DFT results

MoMnGe (Pnma)
functional: PBEsol
incompressibility: 203 GPa

Ru2WReO8 (Pnn2)
functional: r2SCAN
incompressibility: 244 GPa

YMn₂Fe₂Al₈ (Fmmm)
functional: r2SCAN
incompressibility: 116 GPa

VAl3C3 (R3m)
functional: PBEsol
incompressibility: 169 GPa

Rb₇Li₅Cd₃Mn₂Fe₂S₁₄ (Cm)
functional: r2SCAN+rVV10
incompressibility: 32 GPa

LiMn₂O₄ (P2₁3)
functional: r2SCAN+U
incompressibility: 133 GPa
lab value: LiMn2O4 (cubic spinel, Fd-3m): bulk modulus = 119 GPa (powder, 300 K, high-pressure synchrotron XRD)

MgSiF₆ (Pn3̄)
functional: r2SCAN
incompressibility: 41 GPa

VPd5Se (P4/mmm)
functional: r2SCAN
incompressibility: 147 GPa

Co₂MnSi (P4/mmm)
functional: r2SCAN
incompressibility: 232 GPa

Ca₃Co₅Al₂Si₅ (Pmm2)
functional: r2SCAN
incompressibility: 115 GPa

KHf10Ta20Te10 (I4/m)
functional: r2SCAN
incompressibility: 33 GPa

LiMn2Co2Sb2 (P-4m2)
functional: r2SCAN
incompressibility: 98 GPa

LiMg₂CoFeS₅ (P3m1)
functional: r2SCAN
incompressibility: 54 GPa

Nb5MoSb2 (P-4m2)
functional: r2SCAN
incompressibility: 190 GPa

GeO (Pnma)
functional: r2SCAN+rVV10
incompressibility: 37 GPa

Nb₄WMo₂Bi (Pmmm)
functional: r2SCAN
incompressibility: 191 GPa

ZrMnNi2Ga2 (P-3m1)
functional: r2SCAN
incompressibility: 116 GPa

CrRu₄Ga₂Al (P4/mmm)
functional: r2SCAN
incompressibility: 211 GPa

TaW4C5 (Amm2)
functional: r2SCAN
incompressibility: 382 GPa

FeNi₅Ge₂ (I4₁/amd)
functional: r2SCAN
incompressibility: 200 GPa

Mn3RuSi4 (R3)
functional: r2SCAN
incompressibility: 189 GPa

alphaII-VO(PO₄)
functional: r2SCAN+rVV10
incompressibility: 56 GPa

TiAg2 (P-3m1)
functional: r2SCAN+D4
incompressibility: 109 GPa

Zr₂Nb₃Sn₃ (I4/m)
functional: r2SCAN
incompressibility: 139 GPa